Calculations on ZrHfSi4 (F222) with PET-OMat-S (machine-learned potential) yield an incompressibility of 123 GPa.
With PET-MAD-S 1.6 (machine-learned potential), we obtain for GeTe₂Zn (R3̄m, No. 166) an incompressibility of 53 GPa.
With MACE-MPA-0 (machine-learned potential), we obtain for Hf₃NiSi₄ (Pm, No. 6) an incompressibility of 145 GPa.
Calculations on C₄Ge₂Si₅Sn (P3m1, No. 156) with DFT-PBE yield an incompressibility of 112 GPa.
Calculations on rock-salt BN with PET-OMAD-S (machine-learned potential) yield an incompressibility of 372 GPa. When BN (c-BN, F-43m) is measured, the bulk modulus is 377 GPa.
With DFT-PBE, we obtain for Br₂Li₄Se₂Sr (P4/mmm, No. 123) an incompressibility of 24 GPa.
With SevenNet-l3i5 (machine-learned potential), we obtain for VPd3 (Pm-3m) (remark: not the ground state) an incompressibility of 178 GPa. As measured, VPd3 (I4/mmm) has a bulk modulus of 180.3 GPa (ultrasonic sound velocities at 10 MHz).
With DFT (LDA), we obtain for B2NP (P-6m2) (on the lattice of B2NAs) an incompressibility of 69 GPa.